Computed values

## SnHPO3 in Cc
r²SCAN+rVV10 results
vacuum level difference across the freestanding monolayer: 0.00 eV

## Dy-Ti-Bi compound Dy3TiBi5 in No. 193, compare: mixture
RPBE results
remark: 4f levels left out
V0 (RPBE): 28.50 A^3/atom
RPBE formation energy: -0.567 eV/atom

## NaRaSeF in No. 166
HSE06 hybrid DFT results
calculated direct band gap: 3.42 eV
mass density: 5.19 g/cm3

## URe2Si2 (uranium rhenium silicide) in No. 139
r2SCAN meta-GGA results
remark: the magnetic order is undecided
maximum local magnetic moment: 2.19 Bohr magnetons
saturation magnetization: 0.30 T
abs((N_↑ − N_↓)/(N_↑ + N_↓)) at EF: 6 %
E(lowest non-FM order) − E(FM): 1 meV per magnetic atom

## CaMn2P2 (calcium manganese phosphide) in No. 139
r2SCAN meta-GGA results
mass density: 3.85 g/cm3
crystal binding energy relative to isolated atoms: 3.98 eV/atom

## K2PdP2 (potassium palladium phosphide) in No. 63
r²SCAN+rVV10 results
mass density: 3.19 g/cm3
formation energy with respect to competing phases: -64 meV per atom
measured: density = 3.142 g/cm³ (K2PdAs2 type, X-ray)

## Hf4Ta2O13 (hafnium tantalum oxide) in No. 2
HSE06 hybrid DFT results
net spin moment: 0.00 Bohr magnetons per atom

## LiY4RhSi4 (lithium yttrium rhodium silicide) in No. 12
r2SCAN meta-GGA results
maximum local magnetic moment: 0.22 Bohr magnetons
saturation magnetization: 0.09 T
abs((N_↑ − N_↓)/(N_↑ + N_↓)) at EF: 5 %
E(lowest non-FM order) − E(FM): 0.0 meV per magnetic atom

## Mn6P2Se3 in R-3m
r²SCAN+rVV10 results
ΔEf: -0.74 eV/atom

## CrTiS2 (chromium titanium sulfide) in No. 11
r2SCAN meta-GGA results
ΔEf: -1.23 eV/atom

## Ti2NbCu in P4/nmm
r²SCAN+rVV10 results
mass density: 6.66 g/cm3
crystal binding energy relative to isolated atoms: 5.20 eV/atom
electronic DOS g(EF): 1.10 per eV per atom

## stannite Cu2HgSnSe4
r2SCAN meta-GGA results
modulus of rigidity (G): 22 GPa
Young's modulus E: 58 GPa

## LiMn3O6 (lithium manganese oxide) in No. 71
r2SCAN meta-GGA results
ΔEf: -2.02 eV/atom

## AgHg2InSe4 (silver mercury indium selenide) in No. 121
r²SCAN+rVV10 results
bulk elastic modulus: 51 GPa

## LiTl2LuCl6 (lithium thallium lutetium chloride) in No. 225
r2SCAN meta-GGA results
calculated band gap Eg: 4.66 eV

## grattarolaite (Fe3O3(PO4)) in R3m
r2SCAN meta-GGA results
net spin moment: 0.00 Bohr magnetons per atom

## ZrMoSi (zirconium molybdenum silicide) in No. 62
r2SCAN meta-GGA results
energy release (−ΔE) on reactive uptake of F2: 9.40 eV per molecule
relative mass taken up as F2 in the first step: 35.3 %

## Np2Pt3Si4 (neptunium platinum silicide) in No. 63
DFT (PBEsol) results
maximum local magnetic moment: 3.52 Bohr magnetons
saturation magnetization: 0.00 T
abs((N_↑ − N_↓)/(N_↑ + N_↓)) at EF: 0.0 %

## Ba-Zn-Sn compound BaZnSn in No. 187
r2SCAN meta-GGA results
ΔEf: -0.62 eV/atom

## Pd2GaSi (palladium gallium silicide) in No. 194
r2SCAN meta-GGA results
mass density: 8.44 g/cm3
formation energy with respect to competing phases: 146 meV per atom
crystal binding energy relative to isolated atoms: 4.36 eV/atom
electronic DOS g(EF): 0.26 per eV per atom

## ThIF3 in No. 187
DD-r²SCANH with spin-orbit coupling results
calculated band gap Eg: 4.21 eV

## NiOsO3(OH) in Cc
a study of an altermagnet's splitting in HSE06 (with r²SCAN+U's k-mesh correction) results
remark: from a coarse k-mesh
mean altermagnetic spin-splitting energy calculated with the HSE06 hybrid functional: 0.096 eV

## Li7CuGe2 in R-3m
DFT (PBE) results
volume: 14.7 A^3/atom

## YBeC (yttrium beryllium carbide) in No. 187
r2SCAN meta-GGA results
volume: 12.4 A^3/atom

## EuReMnB6 (europium rhenium manganese boride) in No. 44
DFT (PBE) results
mass density: 8.69 g/cm3
formation energy with respect to competing phases: 18 meV per atom
crystal binding energy relative to isolated atoms: 6.13 eV/atom
electronic DOS g(EF): 0.39 per eV per atom

## LuAcCl6 (lutetium actinium chloride) in No. 51
r²SCAN+rVV10 results
mass density: 5.07 g/cm3
crystal binding energy relative to isolated atoms: 4.74 eV/atom

## Hg3Te2S in No. 44
HSEsol results
ΔEf: -0.25 eV/atom

## Fe2MnGe in Fm-3m
r2SCAN meta-GGA results
ΔEf: 0.01 eV/atom

## double perovskite barium nickel tungstate
r2SCAN meta-GGA results
maximum local magnetic moment: 1.68 Bohr magnetons
saturation magnetization: 0.00 T
E(lowest non-FM order) − E(FM): -21 meV per magnetic atom
measured: ordered moment = 2.3 μB (perovskite, for Ni, neutron diffraction)

## potassium trifluoroberyllate (KBeF3) in No. 62
HSE06 hybrid DFT results
calculated band gap Eg: 9.34 eV

## nickel tantalate (NiTa2O6) in No. 71
DFT (PBE) results
volume: 12.2 A^3/atom
measured: NiTa2O6 (P42/mnm): volume = 11.33 Å³/atom (diffraction)

## HgZrTe2 in P63/mmc
r2SCAN meta-GGA results
ΔEf: -0.77 eV/atom